When a (010)-oriented surface of Nb₂WVO₈ [#35] (3.4 Å thick layer) is calculated with r²SCAN (remark: not the ground state), the specific surface energy is 1.10 J m-2.

When a Cu atom occupying a Cd lattice site (3-fold site) in Cd₂AsBr [#160] (site fraction 1/14) is calculated with LDA, the length of lattice vector a is 4.316 Å, the c lattice constant is 21.07 Å, the mean distance between the dopant and its 3 nearest neighbours is 2.270 Å and the volume change per atom is -2.679 %.

When zinc-blende TaC is calculated with LDA, the compression modulus is 252 GPa. Experiment gives TaC (Fm-3m) a bulk modulus of 344 GPa (room-temperature experiment of Brown et al. 1966).

When Sn substituting for Sb in pyrargyrite (Ag3SbS3) [R3c] (1 in 6) is calculated with r²SCAN+D3(BJ)-ATM (remark: doubtful: it includes the strain energy of another functional's geometry), the ΔE_sub is 0.11 eV.